1. Y2Si2Se7 [C2/m]: DSH theoretical band gap 1.61 eV
2. LaMn2O6 [P-31m]: HSE06 density of states within about 0.2 eV of the Fermi level 0.393 states/eV per atom, spin polarisation near the Fermi level 100 %, largest spin moment on one atom 2.460 μB
3. Ta6NiPt3 [Amm2], +0.75% biaxial strain in the (100) plane: r²SCAN theoretical band gap 0.00 eV
4. NiTaTi [Fmmm]: PBEsol volume 14.7 Å³/atom
5. Ag3Pt [Pm-3m], uniaxial strain ∥ [001]: +2%, transverse dimensions constant: EAM (force field) lowest optical phonon at the zone centre (negative if imaginary) 90.52 cm⁻¹
6. Ga4TeS3Se2 [Cm]: PET-OMat-S (machine-learned potential) bulk modulus 24 GPa
7. Cu3Ir [Pmm2]: HSE06 theoretical band gap 0.00 eV
8. AuScSi [F-43m]: AM05 volume 19.0 Å³/atom; vs measured: AuScSi (P-6m2): volume 17.42 Å³/atom (diffraction)
9. CuCa2O3 [Immm], uniaxially strained by -1% along [100]: HSE06 density of states within about 0.2 eV of the Fermi level 0.087 states/eV per atom, energy relative to the unstrained cell 0.710 meV/atom, uniaxial stress, positive in tension -1.854 GPa
10. WN [P63mc]: PBEsol volume 10.0 Å³/atom; vs measured: WN (P-6m2): volume 10.23 Å³/atom (diffraction)
11. rhombohedral AlF3: r²SCAN density 3.245 g/cm³, mean distance to the nearest neighbour 1.802 Å, lattice constant a 4.883 Å, lattice constant c 12.48 Å, mean distance from Al to its 6 nearest neighbours 1.802 Å; vs measured: density 3.1 g/cm³ (trigonal), a = 4.93 Å
12. LuBaF5 [P4/mmm]: HLE16 (remark: doubtful) hole mass (harmonic mean over directions) 4.690 m_e
13. B7N6As [R3m]: AM05 density of states within about 0.4 eV of the Fermi level 0.061 states/eV per atom
14. InNb2C [R-3m], in the unit cell of Zr2InC: LDA (VWN) theoretical band gap 0.00 eV; vs measured: unstrained InNb2C (P63/mmc): band gap 0 eV (a metal, no gap)
15. NbTiZr2N4 [P3m1]: r²SCAN energy of formation -1.68 eV/atom
16. PdSe2Br6 [P-1], at 2 GPa: r2SCAN+D3(BJ) lattice constant a 4.086 Å, lattice constant b 7.324 Å, lattice constant c 8.667 Å, density 5.035 g/cm³, mean distance to the nearest neighbour 2.368 Å, shortest distance from Pd to its first shell of neighbours 2.407 Å